DFT results

| Compound | Space group | Case | Theory | Remark | Result | measured |
|---|---|---|---|---|---|---|
| ordered GaTe0.25Se0.75 | P3m1 | -0.5% [0001] uniaxial strain | PBE+D3(BJ) | - | theoretical smallest direct gap 0.378 eV | - |
| chalcopyrite MgSiN2 | I-42d | -1% uniaxial strain along [001] | DFT-PBEsol | - | volume 10.6 Å³/atom | - |
| GaAlAsSb | R3m | -2% [0001] uniaxial strain | PET-OMat-S (machine-learned potential) | without LO-TO splitting | highest zone-center phonon frequency 315 cm-1 | - |
| WMoS3Se | P3m1 | +3% biaxial strain in the (0001) plane, other dimensions held | GFN1-xTB (tight binding) | - | energy relative to the unstrained cell 19.56 meV/atom; mean in-plane stress, positive in tension 5.574 GPa | - |
| SnO2 | P3121 | - | DFT-PBE | without LO-TO splitting | highest zone-center phonon frequency 720 cm-1 | SnO2 (rutile, P42/mnm): highest zone-centre phonon = 782 cm⁻¹ (single crystal, B2g) |
| MgAg3 | P63/mmc | - | DFT-PBEsol | - | volume 16.9 Å³/atom | MgAg3 (Pm-3m): volume = 17.34 Å³/atom (diffraction) |
| D03 Fe3Ga | - | - | r2SCAN+rVV10 | doubtful: it includes the strain energy of another functional's geometry | formation energy -0.07 eV/atom | - |
| ordered Cd0.5Zn0.5O | R3m | +1.5% isotropic strain within the (10-10) plane | DFT-PBE | - | volume 14.6 Å³/atom | - |